PBEsol predicts that Zr$_{3}$TaC$_{4}$ (space group Pm$\bar{3}$m) has a bulk modulus of 263 GPa.
PBE predicts that InAuPdSn (11$\bar{2}$0) (space group P3m1) (d$_{slab}$ = 4.2 Å) has a work function of 4.3 eV.
Experiment gives SrF2 (Fm-3m) a formation enthalpy of -1215 kJ/mol (298 K). r²SCAN+D3(BJ)-ATM predicts that cubic strontium fluoride (space group Fm$\bar{3}$m) has a formation energy of -4.3 eV per atom.
PBEsol predicts that the (001) surface of beta-FeB (space group Pnma) (7.9 Å film) has a net magnetic moment of 0.8 μB per atom.
PBE gives InGaScAlO$_{6}$ (space group R3) (remark: doubtful: it includes the strain energy of another functional's geometry) an energy of mixing from InGaAl2O6 and InGaSc2O6 in the R3 structure of -2.526 meV/atom.
As measured, InOBr (Pmmn) has a = 3.611 Å (quoted from ICSD 24059, on the paper's own axes). r²SCAN+D3(BJ) gives indium oxybromide (InOBr) (space group Pmmn) a lattice constant a of 3.639 Å, a lattice constant b of 4.067 Å and a lattice constant c of 8.669 Å.
PBE0@PBE predicts that a (001)-oriented slab of zirconium germanate (ZrGeO$_{4}$) (thickness ≈ 10 Å) has a calculated smallest direct gap of 6.712 eV.
PET-OMat-S+D3(BJ) (machine-learned potential) gives ordered Sc$_{0.75}$In$_{0.25}$N (space group P2$_{1}$/m) a formation energy of -1.6 eV per atom.
PET-MAD-S 1.6 (machine-learned potential) gives Ga$_{3}$As$_{2}$N (space group Cmc2$_{1}$) a volume of 18 Å³ per atom.
vdW-DF predicts that HfPtSe$_{4}$ (space group P$\bar{3}$m1) has a density of states within about 0.4 eV of the Fermi level of 0.069 states/eV per atom.
PBEsol predicts that N substituting for O (next to 2 Al and 2 Hf) in Al4HfTiO10 (space group Amm2) (10% N) has a net spin moment of the cell of 0.928 μB.
LAK gives S substituting for C (next to 3 Ti and 3 V) in Ti3VC2N2 (space group R3m) (25% S) a density of states within about 0.4 eV of the Fermi level of 0.457 states/eV per atom.
SevenNet-0 (machine-learned potential) gives a neutral H interstitial in rock-salt TiN (space group Fm-3m) (32-atom cell, Ti-rich) a formation energy of 2.1 eV.
PBE gives YLuAl2O6 (space group R32, no. 155) (remark: doubtful) a mean electron effective mass of 0.63 electron masses.
HSE06 gives ordered Mg$_{0.25}$Zn$_{0.5}$Cd$_{0.25}$O (space group Pm) (remark: doubtful: it includes the strain energy of another functional's geometry) an energy of mixing from MgZn3O4 and MgCd3O4 in the Amm2 structure of 27.27 meV/atom.
PBEsol gives HfZrTiN$_{3}$ (010) (space group Imm2) (d$_{slab}$ = 8.9 Å) a density of states within about 0.2 eV of the Fermi level of 0.463 states/eV per atom.
r²SCAN predicts that YSc$_{2}$N$_{3}$ (space group C2/m) has a formation energy of -2.1 eV per atom.
r²SCAN predicts that a neutral Si vacancy (site 3 of 4) in GeSi4C5 (space group R3m) (40-atom cell) has a calculated widest gap near the Fermi level of 0.819 eV and a calculated gap between filled and empty levels of 0.364 eV.
MACE-MPA-0 (machine-learned potential) predicts that a neutral Ir antisite on the Ti site in TiIrO$_{4}$ (space group Cmmm) (24-atom supercell, elemental reference states) has a formation energy of 6.3 eV.
r²SCAN predicts that delta-tungsten mononitride has a density of states within about 0.4 eV of the Fermi level of 0.499 states/eV per atom.
r²SCAN+rVV10 gives a nanosheet of VPt$_{2}$Se$_{6}$ (space group C2/m) (2-layer-thick film) (remark: doubtful: the cells may differ in a second way, such as a distortion that only some of them made, so their differences needn't come from the stated change) a net magnetic moment of 0.1 μB per atom.
r²SCAN predicts that In substituting for Si in 2H-SiC (space group P63mc) (1 in 18) (remark: doubtful: the moment doesn't fit the electron count, so bands are partly filled on this k-mesh) has a net spin moment of the cell of 0.798 μB and a largest spin moment on one atom of 0.053 μB.
r²SCAN+rVV10 gives the neutral Zn vacancy in zinc metasilicate (ZnSiO$_{3}$) (space group C2/m) (30-atom supercell, elemental reference states) (remark: doubtful: it includes the strain energy of another functional's geometry) a formation energy of 6.5 eV.
PBE gives a Si atom occupying a Ge lattice site (site 8 of 9) in ordered Sn$_{0.1}$Ge$_{0.9}$ (space group Cm) (1 of 27 replaced) (remark: doubtful: it includes the strain energy of another functional's geometry) a substitution energy of 0.1 eV.
PBE gives IrNiGe$_{2}$ (100) (space group Pmn2$_{1}$) (d$_{slab}$ = 5.4 Å) a density of states within about 0.2 eV of the Fermi level of 0.502 states/eV per atom.
revPBE gives ordered Na$_{0.5}$Li$_{0.5}$Cl (110) (space group P4/mmm) (d$_{slab}$ = 13.4 Å) (remark: doubtful: it includes the strain energy of another functional's geometry) a surface energy of 0.0 J/m².
In experiments on the (001) surface of Ag (Fm-3m), the work function is 4.64 eV (fcc, single crystal, (001) face). PBEsol gives the (001) surface of silver (Ag) (d$_{slab}$ = 12.0 Å) a work function of 4.4 eV.
PBE predicts that a nanosheet of ordered GaTe$_{0.5}$Se$_{0.5}$ (remark: doubtful) has an electron affinity of 3.8 eV.
PBEsol gives the (010) surface of NbVO5 (space group Cm) (7.4 Å film) a mean distance to the nearest neighbour of 1.732 Å, a distance between the film's outermost nuclei of 6.313 Å and a shortest distance between two atoms of 1.601 Å.
r²SCAN predicts that ordered Sn$_{0.6}$Si$_{0.35}$Ge$_{0.05}$ (space group Pm) has a mean distance from Ge to its 4 nearest neighbours of 2.593 Å and a mean distance from Si to its 4 nearest neighbours of 2.601 Å.
r²SCAN+rVV10 predicts that NiCu (001) (space group C2/m) (d$_{slab}$ = 4.2 Å) has a density of states within about 0.2 eV of the Fermi level of 1.298 states/eV per atom.
HSE06@PBE gives the (11-20) surface of ilmenite-type ZnGeO3 (space group R-3) (7.5 Å film) a calculated smallest direct gap of 3.700 eV.